Calculated properties

- Bi2InSbTe3Se3 (space group Cm): PET-OMat-S+D3(BJ) (machine-learned potential) average volume per atom 29.7 A^3/atom
- GeCSi10 (space group Cm): RPBE DOS within ~0.4 eV of EF 0.061 states/eV per atom
- Ta3N5 (space group Cmcm), (001) surface, 5.1 Å film: GGA-PBEsol γ_surf 2.09 J/m2
- cubic tin(II) telluride(001) surface, d_slab = 15.7 Å: LDA+SOC (remark: doubtful: it includes the strain energy of another functional's geometry) γ_surf 0.32 J/m2
- InGaPSb (space group No. 25): PET-MAD-S 1.6 (machine-learned potential) average volume per atom 27.1 A^3/atom
- SnGeO4 (space group No. 65), neutral germanium vacancy, supercell size: 24 atoms: GGA-PBE total spin magnetic moment of the cell 4 μ_B, largest atomic spin magnetic moment 0.343 μ_B
- calcite-type gallium borate, neutral boron on the gallium site, relative to the pure elements, supercell of 40 atoms: GGA-PBEsol E_f 2.08 eV
- GaAl2As3, (010) film, ~12 Å thick ({110} of the parent cubic lattice), outermost As replaced by Sb: MS2 EA 4.03 eV
- brucite (H2MgO2): PBE+D4 average volume per atom 8.0 A^3/atom [experimental value: volume = 8.15 Å³/atom (diffraction)]
- Co, (10-10) film, about 11 Å thick, with Rh for the outermost Co: LDA (VWN) DOS within ~0.2 eV of EF 1.102 states/eV per atom, spin polarization near EF -41.03 %, largest atomic spin magnetic moment 1.721 μ_B
- LaPd2Zn (space group No. 194), neutral carbon interstitial defect, relative to the pure elements, supercell of 32 atoms: GGA-PBEsol E_f 2.27 eV
- InAl2As3 (space group No. 156): r²SCAN (remark: doubtful: it includes the strain energy of another functional's geometry) E_f -0.52 eV/atom
- zinc-blende CdS (space group F-43m), (110) surface, 14.5 Å film: GGA-PBE EA 4.56 eV [experimental value: CdS (P63mc): electron affinity = 4.5 eV]
- ZrTiSi2(010) surface (space group No. 11), d_slab = 5.5 Å: MACE-MPA-0 (machine-learned potential) γ_surf 1.86 J/m2
- MnCo3(110) surface (space group No. 47), d_slab = 8.1 Å: GGA-PBE γ_surf 2.13 J/m2
- Hf2PtCu(110) surface (space group No. 123), d_slab = 4.7 Å: GGA-PBE WF 4.01 eV